Relaxed structures from a DFT study of 2H-WS2 (P63/mmc) with Te on 6.25% of the S sites (2.3×10²¹ cm⁻³); bulk layered crystal, periodic array of neutral dopants, at the undoped r2SCAN+rVV10 lattice

They can include metastable forms, forms that only their symmetry keeps from distorting, and reference structures, such as a clean host or a free molecule. Many lattices were held, and may come from another functional.

A doped cell (W8TeS15), relaxed in r2SCAN+rVV10 on the undoped crystal's lattice:
{"group": "P3m1", "cell": {"a": 6.341, "c": 12.494}, "sites": [["S", "1a", 0, 0, 0.1222], ["S", "1b", "1/3", "2/3", 0.6295], ["S", "1b", "1/3", "2/3", 0.8805], ["S", "3d", 0.0017, 0.5008, 0.1184], ["S", "3d", 0.3328, 0.1664, 0.8803], ["S", "3d", 0.3353, 0.1676, 0.6303], ["S", "3d", 0.5001, 0.0002, 0.3694], ["Te", "1a", 0, 0, 0.4001], ["W", "1a", 0, 0, 0.7547], ["W", "1b", "1/3", "2/3", 0.2444], ["W", "3d", 0.0005, 0.5002, 0.7554], ["W", "3d", 0.3378, 0.1689, 0.2439]]}
